First-principles data

Q: What does r2SCAN meta-GGA give for Pu2C3-type Y2C3?
A: The volumetric mass density is 5.071 g cm⁻³, the mean nearest-neighbour distance is 1.803 Å, the lattice parameter a is 8.244 Å and the mean distance d_avg of the 9 nearest atoms from the Y site is 2.653 Å.
As measured, Y2C3 (I-43d) has a density of 5.09 g/cm³ (Pu2C3 type, X-ray density; prepared at 70 kbar, 1300 C, X-ray diffraction) and a = 8.233 Å (Pu2C3 type, prepared at 70 kbar, 1300 C, X-ray diffraction).

Task: estimate the DFT (PBEsol) result for Hf2Nb2TaC5 (R3m).
Answer: volumetric mass density 11.38 g cm⁻³, mean nearest-neighbour distance 2.241 Å, lattice parameter a 3.183 Å, unit-cell edge length c 39.12 Å and mean distance d_avg of the 6 nearest atoms from the Ta site 2.227 Å

Q: What does DFT (PBEsol) give for post-perovskite Ga2O3?
A: The volumetric mass density is 6.715 g cm⁻³, the mean nearest-neighbour distance is 1.961 Å, the lattice parameter a is 2.794 Å, the unit cell dimension b is 9.288 Å, the unit-cell edge length c is 7.146 Å and the minimum pair distance r_min around Ga sites is 1.948 Å.
In the lab, Ga2O3 (α, R-3c) shows a density of 6480 kg/m³, or 6.48 g/cm³.

Task: estimate the DFT (PBE) result for hcp Au (P63/mmc).
Answer: volumetric mass density 18.19 g cm⁻³, mean nearest-neighbour distance 2.910 Å, lattice parameter a 2.910 Å, unit-cell edge length c 4.904 Å and mean distance d_avg of the 12 nearest atoms from the Au site 2.941 Å
In experiments on it, a = 2.9, c = 4.88 Å (diffraction). In experiments on Au (fc cubic, Fm-3m), the density is 19.3 g/cm³ (293 K).

Q: What does PBE+D3(BJ) give for Li2CaSiO4 (P-3m1)?
A: The volumetric mass density is 2.823 g cm⁻³, the mean nearest-neighbour distance is 1.929 Å, the lattice parameter a is 2.952 Å, the unit-cell edge length c is 11.38 Å and the mean distance d_avg of the 6 nearest atoms from the Si site is 1.906 Å.

Task: estimate the DFT (PBE) result for Co4CdB4Pb (Cmmm).
Answer: volumetric mass density 8.854 g cm⁻³, mean nearest-neighbour distance 2.098 Å, lattice parameter a 3.003 Å, unit cell dimension b 13.06 Å, unit-cell edge length c 5.722 Å and mean distance d_avg of the 6 nearest atoms from the Co site 2.124 Å

Task: estimate the DFT (PBEsol) result for SiNiGe (P63/mmc).
Answer: volumetric mass density 6.418 g cm⁻³, mean nearest-neighbour distance 2.513 Å, lattice parameter a 4.342 Å, unit-cell edge length c 5.051 Å and mean distance d_avg of the 11 nearest atoms from the Si site 2.674 Å

Task: estimate the DFT (PBE) result for GeSiO4 (Ima2) (at 3 GPa).
Answer: volumetric mass density 2.826 g cm⁻³, mean nearest-neighbour distance 1.658 Å, shortest Ge–neighbor distance in the first coordination shell 1.723 Å, distance from Ge to its farthest first-shell neighbor 1.748 Å and relative volume variation -23.01 %

Q: What does DFT (PBE) give for L21 NbRu2Al?
A: The volumetric mass density is 9.051 g cm⁻³, the mean nearest-neighbour distance is 2.677 Å, the lattice parameter a is 6.182 Å and the mean distance d_avg of the 8 nearest atoms from the Nb site is 2.677 Å.
In experiments on it, a = 6.15 Å (295 K, powder X-ray diffraction).

Task: estimate the DFT (PBEsol) result for Mg5ZnSe6 (Cmmm).
Answer: volumetric mass density 4.589 g cm⁻³, mean nearest-neighbour distance 2.690 Å, lattice parameter a 5.423 Å, unit cell dimension b 16.26 Å, unit-cell edge length c 5.423 Å and mean distance d_avg of the 6 nearest atoms from the Se site 2.711 Å

Task: estimate the DFT (PBEsol) result for CdSc2S4 (Fd-3m).
Answer: volumetric mass density 3.605 g cm⁻³, mean nearest-neighbour distance 2.520 Å, lattice parameter a 10.68 Å and mean distance d_avg of the 6 nearest atoms from the Sc site 2.565 Å
In the lab, it shows a = 10.733 Å (spinel).

Task: estimate the DFT (PBEsol) result for InAl2Bi3 (P3m1).
Answer: volumetric mass density 6.487 g cm⁻³, mean nearest-neighbour distance 2.772 Å, lattice parameter a 4.583 Å, unit-cell edge length c 11.20 Å and mean distance d_avg of the 4 nearest atoms from the Bi site 2.805 Å

Q: What does DFT (PBEsol) give for MoTi3V2N6 (Pmm2)?
A: The volumetric mass density is 6.453 g cm⁻³, the mean nearest-neighbour distance is 2.064 Å, the lattice parameter a is 2.937 Å, the unit cell dimension b is 4.177 Å, the unit-cell edge length c is 8.923 Å and the mean distance d_avg of the 6 nearest atoms from the Mo site is 2.125 Å.

Q: What does DFT (PBEsol) give for CaPbHf2O6 (Amm2)?
A: The volumetric mass density is 8.697 g cm⁻³, the mean nearest-neighbour distance is 2.120 Å, the lattice parameter a is 4.085 Å, the unit cell dimension b is 8.047 Å, the unit-cell edge length c is 8.135 Å and the minimum pair distance r_min around Pb sites is 2.456 Å.

Q: What does DFT (PBEsol) give for MgAl (Fd-3m)?
A: The volumetric mass density is 2.228 g cm⁻³, the mean nearest-neighbour distance is 3.001 Å and the lattice parameter a is 8.489 Å.

Q: What does DFT (PBE) give for ordered MgS0.5Se0.5 (P-4m2)?
A: The volumetric mass density is 2.662 g cm⁻³, the mean nearest-neighbour distance is 2.517 Å, the lattice parameter a is 4.136 Å, the unit-cell edge length c is 11.64 Å and the mean distance d_avg of the 4 nearest atoms from the Mg site is 2.530 Å.

Q: What does DFT (PBEsol) give for Sr2SnTiO6 (Pmm2)?
A: The volumetric mass density is 5.750 g cm⁻³, the mean nearest-neighbour distance is 2.090 Å, the lattice parameter a is 3.982 Å, the unit cell dimension b is 7.919 Å, the unit-cell edge length c is 4.010 Å and the mean distance d_avg of the 6 nearest atoms from the Sn site is 2.016 Å.

Q: What does r2SCAN meta-GGA give for Co3Pt2Si10 (I4/mmm)?
A: The volumetric mass density is 6.835 g cm⁻³, the mean nearest-neighbour distance is 2.324 Å, the lattice parameter a is 3.789 Å, the unit-cell edge length c is 28.69 Å and the mean distance d_avg of the 8 nearest atoms from the Pt site is 2.491 Å.

Q: What does PBE+D3(BJ) give for SbB5N6 (R32)?
A: The volumetric mass density is 3.447 g cm⁻³, the mean nearest-neighbour distance is 1.528 Å, the lattice parameter a is 4.686 Å, the unit-cell edge length c is 19.74 Å and the mean distance d_avg of the 3 nearest atoms from the Sb site is 2.072 Å.

Task: estimate the DFT (PBEsol) result for LaMgGa (P-6m2).
Answer: volumetric mass density 5.205 g cm⁻³, mean nearest-neighbour distance 2.961 Å, lattice parameter a 4.802 Å, unit-cell edge length c 3.721 Å and mean distance d_avg of the 3 nearest atoms from the Mg site 2.772 Å

Task: estimate the DFT (PBEsol) result for Fe15Co (Pm-3m) (+2% uniaxial strain along [001]).
Answer: volumetric mass density 8.447 g cm⁻³, mean nearest-neighbour distance 2.426 Å, shortest Fe–neighbor distance in the first coordination shell 2.425 Å, distance from Fe to its farthest first-shell neighbor 2.432 Å and average transverse strain -0.657 %

Q: What does DFT (PBE) give for HfNbN2 (Pmmn)?
A: The volumetric mass density is 11.06 g cm⁻³ and the mean nearest-neighbour distance is 2.235 Å.

Q: What does r2SCAN meta-GGA give for Cd2SSe (Pmc21)?
A: The volumetric mass density is 5.135 g cm⁻³ and the mean nearest-neighbour distance is 2.577 Å.

Task: estimate the PBE+D3(BJ) result for TaNBr (P-3m1).
Answer: volumetric mass density 8.784 g cm⁻³, mean nearest-neighbour distance 2.333 Å, lattice parameter a 3.208 Å, unit-cell edge length c 23.32 Å and mean distance d_avg of the 6 nearest atoms from the N site 2.483 Å

Q: What does DFT (PBEsol) give for Y2InGaO6 (P-6m2)?
A: The volumetric mass density is 5.787 g cm⁻³, the mean nearest-neighbour distance is 2.057 Å, the lattice parameter a is 3.588 Å, the unit-cell edge length c is 11.79 Å and the mean distance d_avg of the 6 nearest atoms from the Y site is 2.283 Å.

Task: estimate the r2SCAN meta-GGA result for Hg3Zn3S5Te (P3m1).
Answer: volumetric mass density 6.217 g cm⁻³, mean nearest-neighbour distance 2.414 Å, lattice parameter a 4.080 Å, unit-cell edge length c 20.12 Å and mean distance d_avg of the 4 nearest atoms from the Hg site 2.574 Å

Q: What does DFT (PBEsol) give for Ti2RhAl (P4/mmm)?
A: The volumetric mass density is 6.329 g cm⁻³, the mean nearest-neighbour distance is 2.687 Å, the lattice parameter a is 3.801 Å, the unit-cell edge length c is 4.098 Å and the mean distance d_avg of the 12 nearest atoms from the Rh site is 2.759 Å.

Q: What does DFT (PBEsol) give for Sb3AlO4S2 (Amm2) (at 8 GPa)?
A: The volumetric mass density is 6.158 g cm⁻³, the mean nearest-neighbour distance is 2.157 Å and the mean distance d_avg of the 4 nearest atoms from the Al site is 1.836 Å.

Q: What does DFT (PBE) give for rock-salt ScN (Fm-3m)?
A: The volumetric mass density is 4.246 g cm⁻³, the mean nearest-neighbour distance is 2.259 Å, the lattice parameter a is 4.518 Å and the mean distance d_avg of the 6 nearest atoms from the N site is 2.259 Å.
As measured, ScN (Fm-3m) has a density of 4.21 g/cm³ (cubic, theoretical (fully dense) density) and a = 4.498 Å (powder X-ray diffraction).

Q: What does rev-vdW-DF2 give for FeSnS3 (R3m) (remark: not the ground state)?
A: The volumetric mass density is 4.809 g cm⁻³, the mean nearest-neighbour distance is 2.410 Å, the lattice parameter a is 3.528 Å, the unit-cell edge length c is 26.01 Å and the mean distance d_avg of the 6 nearest atoms from the Fe site is 2.328 Å.

Task: estimate the PBE+D3(BJ) result for TiS2 (P-3m1).
Answer: volumetric mass density 3.457 g cm⁻³, mean nearest-neighbour distance 2.408 Å, lattice parameter a 3.356 Å, unit-cell edge length c 5.516 Å and mean distance d_avg of the 6 nearest atoms from the Ti site 2.408 Å
In experiments on it, the density is 3.22 g/cm³ (approximate) and a = 3.412, c = 5.695 Å.

Task: estimate the DFT (PBE) result for AuCuCl2 (P4/mmm) (remark: doubtful).
Answer: volumetric mass density 5.277 g cm⁻³, mean nearest-neighbour distance 2.304 Å, lattice parameter a 4.757 Å, unit-cell edge length c 4.609 Å and mean distance d_avg of the 6 nearest atoms from the Au site 3.011 Å